First-principles data

When Br6MgSn2 (P-31m) is calculated with LDA (remark: doubtful), the low-frequency dielectric constant is 18. We ran PBE on LiNaSe (F-43m) and found that its low-frequency dielectric constant is 9. We ran PBE on Al4As3P (Cm) and found that its low-frequency dielectric constant is 11. When Mg2N4SiSn (I-4) is calculated with PBE, the low-frequency dielectric constant is 10. We ran PBE on LuO8V2Y (I-4m2) and found that its low-frequency dielectric constant is 13. We ran PBEsol on NbO4Y (P2/c) and found that its low-frequency dielectric constant is 17. When CdS3Zn2 (Cmc21) is calculated with PBEsol, the low-frequency dielectric constant is 9. We ran PBEsol on Cd2Mg2S3Se (Cm) and found that its low-frequency dielectric constant is 8. When Cl4CsRb3 (Im-3m) is calculated with PBEsol, the low-frequency dielectric constant is 9. When rock-salt BaTe (Fm-3m) is calculated with PBEsol, the low-frequency dielectric constant is 13. When BiCo2SbZr2 (P-4m2) is calculated with PBE (remark: doubtful), the low-frequency dielectric constant is 29. We ran PBEsol on defect chalcopyrite Al2CdS4 and found that its low-frequency dielectric constant is 8. We ran PBE on rhombohedral BaO3Ti (R3m) and found that its low-frequency dielectric constant is 32. Experimentally, BaO3Ti (R3m) has a static permittivity of 500 (trigonal perovskite, 173 to 203 K, approximate, below 100 MHz). When Hf2N2S (P63/mmc) is calculated with PBE, the low-frequency dielectric constant is 21. We ran PBE on HgIn4S8Zn (F-43m) (remark: doubtful) and found that its low-frequency dielectric constant is 17. We ran PBEsol on GeSiO4 (P2) and found that its low-frequency dielectric constant is 6. When tetragonal perovskite O3SrZr is calculated with PBEsol, the low-frequency dielectric constant is 50. Measurements on O3SrZr (Pnma) find a static permittivity of 30 (ceramic, at 11 GHz). When AlIn5P6 (Pmm2) is calculated with PBEsol (remark: doubtful), the low-frequency dielectric constant is 14. When AlGa2InO6 (R3) is calculated with PBEsol, the low-frequency dielectric constant is 14. When AlInO3 (R3c) is calculated with PBEsol, the low-frequency dielectric constant is 13. When GeMgP2 (I-42d) is calculated with PBEsol (remark: doubtful), the low-frequency dielectric constant is 12. We ran PBEsol on GeO6Si2 (C2) and found that its low-frequency dielectric constant is 5. When ZrCl4 (P2/c) is calculated with PBE+D3(BJ), the low-frequency dielectric constant is 6. When GeO8Si3 (C2) is calculated with PBEsol, the low-frequency dielectric constant is 4. When Al3InO6 (R3) is calculated with PBE, the low-frequency dielectric constant is 12. We ran PBEsol+D3(BJ)-ATM on 3C-AlN and found that its low-frequency dielectric constant is 8. Experiment gives AlN (F-43m) a static permittivity of 8.07 (film, from the ellipsometric dielectric function). We ran PBE on F3Tl (R-3c) and found that its low-frequency dielectric constant is 9. When O3SnZn (C2/m) is calculated with PBE (remark: doubtful), the low-frequency dielectric constant is 14. We ran PBE on Al2LaLuO6 (R3) and found that its low-frequency dielectric constant is 21. When Mg3SiGe2N3P3 (P31m) is calculated with PBEsol, the low-frequency dielectric constant is 11. When Lu2S3 (R-3c) is calculated with r²SCAN, the low-frequency dielectric constant is 15. When Ca2O4Sn (Pbam) is calculated with PBE, the low-frequency dielectric constant is 13.